Simulation summary

compound; space group; case; functional; remark; result; measured
MgSnSeTe; P-6m2; -; rev-vdW-DF2; -; volume per atom 36 Å3/atom; -
CaCuP; P63/mmc; -1.5% uniaxial strain along [0001]; DFT (PBEsol); without LO-TO splitting; highest phonon wavenumber at q = 0 (without LO–TO splitting) 311 cm^-1; -
Ta3TiC4; C2/m; -; LAK; -; density of states within about 0.2 eV of the Fermi energy 0.281 states/eV per atom; -
Ga3AlN2As2; P3m1; -; DFT (PBE); -; volume per atom 17 Å3/atom; -
NbN (niobium mononitride); P63mc; -; DFT (LDA); -; "polycrystalline P-wave velocity 6.743 km s⁻¹; transverse wave speed cT in a polycrystalline solid 2.597 km s⁻¹; ΘD (elastic) 375.6 K"; "NbN (hexagonal epsilon-NbN, P63/mmc): longitudinal speed of sound 8.77 km/s (ceramic, 300 K, ultrasonic interferometry), transverse speed of sound 4.91 km/s (ceramic, 300 K, ultrasonic interferometry); NbN (phase not stated): Debye temperature 309 K"
ScSi2TaO8; I-4m2; -; hybrid DFT (HSE06); -; theoretical minimum direct band gap 5.473 eV; -
Cs2MnS2; Ibam; -1% uniaxial strain along [001]; DFT (PBE); -; volume per atom 34 Å3/atom; unstrained Cs2MnS2 (Ibam): volume 33.54 Å³/atom (diffraction)
HfSSe; -; two-dimensional crystal; LDA+SOC; -; theoretical minimum direct band gap 1.251 eV; -
MoO3 (molybdenum(VI) oxide); Pna21; -; DFT (LDA); doubtful; hole eff. mass (directional harmonic avg.) 3.522 m_0; -
InS (indium monosulfide); -; two-dimensional crystal, +1.6% uniaxial strain in its plane, at right angles to a shortest lattice vector; DFT (LDA); -; conduction-band effective mass 0.22 m_0; -
Cd4ZnO5; R-3m; -; DFT (LDA); doubtful; density of states within about 0.2 eV of the Fermi energy 0.033 states/eV per atom; -
chalcopyrite AgGaS2; I-42d; +1% biaxial strain in the (001) plane; PET-OMAD-S (machine-learned potential); -; volume per atom 21 Å3/atom; unstrained AgGaS2 (I-42d): volume 21.30 Å³/atom (diffraction)
AlN (aluminum nitride); P-6m2; at 3 GPa; DFT (r2SCAN); -; "lowest zone-center optical phonon frequency (negative if imaginary) 318.9 cm^-1; direction-averaged optical dielectric constant 5.450"; AlN (P63mc) at ambient pressure: electronic permittivity 4.6
ordered MgS0.5Se0.5; P-4m2; -0.8% uniaxial strain along [001]; PBE0; -; theoretical minimum direct band gap 4.535 eV; -
KBe2BO3F2; R32; started as R32; rSCAN; doubtful: it includes the strain energy of another functional's geometry; E_f -3.1 eV per atom; -
MoSSe; -; two-dimensional crystal, +6% biaxial strain in its plane; DFT (PBEsol); -; "E_strained − E_unstrained 92.24 meV atom⁻¹; mean in-plane stress (σxx + σyy)/2 (negative in compression) 7.538 N/m"; -
Na5PH2; P4/mmm; -; PBE+D3(BJ); -; E_f -0.2 eV per atom; -
ordered Sc0.75In0.25N; R-3m; +2.4% uniaxial strain along [0001], other dimensions held; DFT (PBEsol); -; "hole eff. mass (directional harmonic avg.) 0.395 m_0; E_strained − E_unstrained 7.807 meV atom⁻¹; uniaxial normal stress (compression negative) 9.265 GPa"; -
In3GaTe2Se2; P3m1; +0.8% biaxial strain in the (0001) plane; PBE+D3(BJ); -; (0001) out-of-plane strain -0.560 %; -
CoNiGe; P3m1; -; BLYP; doubtful: it includes the strain energy of another functional's geometry; E_f 0.1 eV per atom; -
AgCu5Pb2; Amm2; -; DFT (PBEsol); -; density of states within about 0.2 eV of the Fermi energy 0.285 states/eV per atom; -
AgMnO2; Cmcm; +3% biaxial strain in the (001) plane; MACE-MPA-0 (machine-learned potential); -; volume per atom 14 Å3/atom; -
RuCoNi2Si8; R3m; at 6 GPa; PET-MAD-S 1.6 (machine-learned potential); -; volume per atom 13 Å3/atom; -
Bi2Sb4Te9; P-3m1; -; r²SCAN+D3(BJ); -; volume per atom 33 Å3/atom; -
Al3PAs2; I-4m2; -; DFT (LDA); -; "lowest zone-center optical phonon frequency (negative if imaginary) 89.59 cm^-1; direction-averaged optical dielectric constant 9.107; long-wavelength refractive index n∞ averaged over polarisation directions 3.018"; -
TaNb2C3; P-6m2; on the lattice of TaNb2N3; DFT (PBE); -; "density of states within about 0.2 eV of the Fermi energy 0.743 states/eV per atom; Hill-averaged shear modulus GH 134.0 GPa; E_VRH 356.2 GPa; second-order elastic constant C11 576.0 GPa; second-order elastic constant C12 245.4 GPa; second-order elastic constant C13 176.3 GPa"; -
VS2 (vanadium disulfide); -; two-dimensional crystal; DFT (r2SCAN); -; magnetic moment 0.3 μ_B/atom; -
In2Sb2Se3Te3; Imm2; -; DFT (LDA); -; E_f -0.2 eV per atom; -
Zn8S2Se3Te3; Pm; -; GLLB-SC; -; hole eff. mass (directional harmonic avg.) 0.298 m_0; -
Cu2SnBi; P-6m2; -; PET-OMat-S (machine-learned potential); -; volume per atom 21 Å3/atom; -
VWN2; Amm2; +3% uniaxial strain along [001]; DFT (PBEsol); -; "lattice parameter along the a axis 2.788 Å; length of lattice vector b 5.443 Å; unit-cell parameter c 9.970 Å; mass per unit volume 11.54 g/cm^3; nearest-neighbor distance averaged over all atoms 2.114 Å; minimum distance from N to its nearest neighbors 2.102 Å"; -
Fe2Si (diiron silicide); P63/mmc; -; DFT (LDA); -; magnetic moment 0.8 μ_B/atom; -